Calculated properties

compound & space group & case & functional & result & measured \\
\hline
Te$_{2}$SeO$_{9}$ & P-3m1, #164 & at 8 GPa & DFT (PBE) & cell parameter a 5.252 angstrom; c-axis length 6.432 angstrom; density 5.168 g/cm^3; average nearest-neighbor distance 1.828 angstrom; min. Se–1NN distance 1.788 angstrom; maximum first-shell bond length around selenium 1.788 angstrom & - \\
stishovite (SiO2) & P42/mnm & -1.2% uniaxial strain along [110] & DFT (PBE) & cell parameter a 4.206 angstrom; c-axis length 2.703 angstrom; density 4.174 g/cm^3; average nearest-neighbor distance 1.777 angstrom; min. O–1NN distance 1.773 angstrom; maximum first-shell bond length around oxygen 1.831 angstrom & unstrained SiO2 (P42/mnm): a = 4.178, c = 2.666 Å (powder X-ray diffraction); unstrained SiO2 (stishovite, P42/mnm): density 4.28 g/cm³ (298 K, crystallographic) \\
K$_{2}$ReF$_{4}$Cl$_{2}$ & P4/mmm, #123 & - & DFT (PBE) & cell parameter a 4.331 angstrom; c-axis length 10.75 angstrom; density 3.388 g/cm^3; average nearest-neighbor distance 2.479 angstrom; min. Cl–1NN distance 3.028 angstrom; maximum first-shell bond length around chlorine 3.063 angstrom & - \\
WGeSi & I4mm, #107 & -0.75% equibiaxial strain in (001) & DFT (PBE) & cell parameter a 3.261 angstrom; c-axis length 8.108 angstrom; density 10.96 g/cm^3; average nearest-neighbor distance 2.644 angstrom; min. Ge–1NN distance 2.656 angstrom; maximum first-shell bond length around germanium 2.696 angstrom & - \\
Cs$_{2}$CuBiBr$_{6}$ & P4/mmm, #123 & - & DFT (PBEsol) & cell parameter a 5.598 angstrom; c-axis length 10.73 angstrom; density 5.026 g/cm^3; average nearest-neighbor distance 2.875 angstrom & - \\
B4P3N & P-43m & - & DFT (PBE) & cell parameter a 4.339 angstrom; density 3.052 g/cm^3; average nearest-neighbor distance 1.796 angstrom & - \\
ordered Zn$_{3}$Ga$_{0.5}$Al$_{1.5}$O$_{6}$ & Cm, #8 & - & DFT (r2SCAN) & cell parameter a 27.74 angstrom; b lattice parameter 3.129 angstrom; c-axis length 5.416 angstrom; density 5.202 g/cm^3; average nearest-neighbor distance 1.927 angstrom; angle β between the conventional lattice vectors a and c 93.73 degrees & - \\
rutile SnO$_{2}$ & - & under uniaxial strain of -0.8% in the [001] direction & DFT (PBEsol) & cell parameter a 4.776 angstrom; c-axis length 3.180 angstrom; density 6.901 g/cm^3; average nearest-neighbor distance 2.061 angstrom; min. O–1NN distance 2.061 angstrom; maximum first-shell bond length around oxygen 2.066 angstrom & unstrained SnO2 (P42/mnm): a = 4.72, c = 3.17 Å; unstrained SnO2 (tetragonal, P42/mnm): density 6950 kg/m³ (293 K) \\
1T-SnS$_{2}$ & - & under uniaxial strain of -3.6% in the [1-100] direction & PBE+D3(BJ) & cell parameter a 3.580 angstrom; c-axis length 5.869 angstrom; density 4.558 g/cm^3; average nearest-neighbor distance 2.541 angstrom; min. Sn–1NN distance 2.541 angstrom; maximum first-shell bond length around tin 2.586 angstrom & unstrained SnS2 (CdI2 type, P-3m1): a = 3.646, c = 5.88 Å; unstrained SnS2 (P-3m1): density 4.6 g/cm³ (specific gravity relative to water) \\
ordered Ta$_{0.5}$Nb$_{0.5}$As$_{0.5}$P$_{0.5}$ & Pmm2, #25 & under uniaxial strain of -1.6% in the [010] direction & DFT (PBEsol) & cell parameter a 3.374 angstrom; b lattice parameter 3.342 angstrom; c-axis length 11.52 angstrom; density 9.707 g/cm^3; average nearest-neighbor distance 2.538 angstrom; min. P–1NN distance 2.514 angstrom & - \\
cubic CdTe & F-43m, #216 & at 3 GPa & DFT (PBE) & cell parameter a 6.468 angstrom; density 5.893 g/cm^3; average nearest-neighbor distance 2.801 angstrom; mean distance between the cadmium site and the 4 closest atoms 2.801 angstrom & CdTe (F-43m) at ambient pressure: density 5.86 g/cm³ (300 K); CdTe (zincblende, F-43m) at ambient pressure: a = 6.48 Å (300 K) \\
Cs$_{2}$RbFeF$_{5}$ & P4/mbm, #127 & - & PBE+U & cell parameter a 7.899 angstrom; c-axis length 6.876 angstrom & - \\